| crystal | symmetry | system | functional | remark | result | expt. |
|---|---|---|---|---|---|---|
| VMnP | Pnma, No. 62 | - | r²SCAN | - | volumetric mass density 6.34 g/cm^3; energy relative to the most stable decomposition products -39 meV atom⁻¹; cohesion energy 4.51 eV/atom; Fermi-level density of states 0.60 per eV per atom | - |
| FeTiTe | F-43m, No. 216 | (100) slab, NSP calculation | r²SCAN | - | specific surface energy 1.94 J m⁻² | - |
| Pt3Cd8 | I4/mmm | no spin | r²SCAN | - | volumetric mass density 9.93 g/cm^3; cohesion energy 2.58 eV/atom; Fermi-level density of states 0.412 per eV per atom | - |
| RuO<sub>4</sub> | C2/c, No. 15 | - | optB86b-vdW | - | magnetic moment per atom 0.00 μB per atom | - |
| Ti<sub>2</sub>GeSi<sub>3</sub> | Amm2, No. 38 | - | r²SCAN | - | volumetric mass density 4.77 g/cm^3; energy relative to the most stable decomposition products 38 meV atom⁻¹; cohesion energy 5.04 eV/atom; Fermi-level density of states 0.22 per eV per atom | - |
| Sr<sub>4</sub>As<sub>2</sub>S | I-42d, No. 122 | - | HSE06 | - | theoretical band-gap energy 2.16 eV | - |
| SrLaInSeS<sub>3</sub> | Pnma, No. 62 | - | r2SCAN+rVV10 | - | volumetric mass density 4.92 g/cm^3; cohesion energy 4.83 eV/atom | - |
| Tl<sub>2</sub>Zr<sub>4</sub>Te<sub>5</sub> | P3m1, No. 156 | NSP calculation | r2SCAN+rVV10 | - | ΔE<sub>f</sub> -0.84 eV/atom | - |
| MoSeS | Pmma, No. 51 | - | HSE06 | - | theoretical direct gap E<sub>g</sub>^dir 1.83 eV; theoretical energy gap including spin-orbit interaction 1.48 eV | MoSeS (Janus 1H monolayer, P3m1): optical gap = 1.75 eV (monolayer, 77 K, photoluminescence) |
| YCuO<sub>3</sub> | P-4m2, No. 115 | - | r2SCAN+U | - | volumetric mass density 5.51 g/cm^3 | - |
| ZrZnGa<sub>2</sub> | P4/mmm, No. 123 | (111) slab | r²SCAN | - | specific surface energy 1.30 J m⁻² | - |
| AcB2C | R-3m | (0001) surface | r²SCAN | - | electron work function 2.38 eV | - |
| Pr2Ti2O7 | Fd-3m | (110) surface | r²SCAN | 4f levels left out | valence band maximum below the vacuum level 5.66 eV | - |
| CsBaSrLaMg<sub>8</sub>Al<sub>8</sub>N<sub>16</sub> | I-4, No. 82 | (310) slab | r²SCAN | may be polar | specific surface energy 1.55 J m⁻² | - |
| Cs8Pb7SnO12 | P1 | - | HSE06 | - | ΔE<sub>f</sub> -1.19 eV/atom | - |
| Ge<sub>7</sub>As | P-3m1, No. 164 | - | r2SCAN+rVV10 | - | volumetric mass density 5.37 g/cm^3; energy relative to the most stable decomposition products 36 meV atom⁻¹; cohesion energy 3.91 eV/atom; Fermi-level density of states 0.02 per eV per atom | - |
| AgNbO<sub>3</sub> | P2<sub>1</sub>/c, No. 14 | - | r²SCAN | - | theoretical direct gap E<sub>g</sub>^dir 2.10 eV; theoretical energy gap including spin-orbit interaction 1.90 eV | AgNbO3 (Pbcm): band gap = 2.8 eV (polycrystal, UV-vis absorption); AgNbO3 (phase not stated): band gap = 2.8 eV (approximate) |
| Ag<sub>5</sub>Cd<sub>3</sub>Al<sub>4</sub> | P-6m2, No. 187 | - | PBEsol | - | shear modulus of elasticity 35 GPa; Young's modulus 93 GPa | - |
| Be<sub>4</sub>AlC<sub>2</sub>N | P3m1, No. 156 | - | HSE06 | - | theoretical direct gap E<sub>g</sub>^dir 4.12 eV | - |
| Mn<sub>9</sub>Al | P2<sub>1</sub>, No. 4 | - | r²SCAN | the magnetic order is undecided | magnetic moment per atom 0.00 μB per atom | - |
| TlMgF<sub>3</sub> | Pm-3m, No. 221 | - | r2SCAN, harmonic | - | r2SCAN frequency of the lowest optical mode at Γ (negative values denote imaginary frequencies) 99 1/cm; frequency of the top phonon branch at Γ at the r2SCAN level, ignoring LO-TO splitting 389 1/cm; lowest phonon frequency at cell-doubling wave vectors from r2SCAN (negative values denote imaginary modes) 52 1/cm; r2SCAN imaginary soft-mode frequency (most negative value, 0 if none) 0 1/cm; phonon cutoff frequency from r2SCAN 471 1/cm; mean phonon wavenumber at the r²SCAN level 224 1/cm | - |
| Zn2Al2Se5 | C2 | - | HSEsol | - | theoretical direct gap E<sub>g</sub>^dir 2.97 eV; volumetric mass density 4.58 g/cm^3; energy relative to the most stable decomposition products 18 meV atom⁻¹ | - |
| Ni<sub>3</sub>Co<sub>2</sub>O<sub>6</sub> | C2/m, No. 12 | - | r2SCAN+U | - | site magnetic moment (max.) 1.64 Bohr magnetons; net magnetization 0.00 T; energetic preference for ferromagnetism over the lowest-lying alternative ordering -38 meV per magnetic atom | - |
| SrZrO3 | Pnma | O vacancy | the study of a defect in DD-RSH-CAM (with r2SCAN's lattice and size correction) | - | donor ionization energy of the anion vacancy relative to the conduction band edge from DD-RSH-CAM 1.28 eV; depth of the deepest CTL from the closest band edge (DD-RSH-CAM functional) 2.22 eV | - |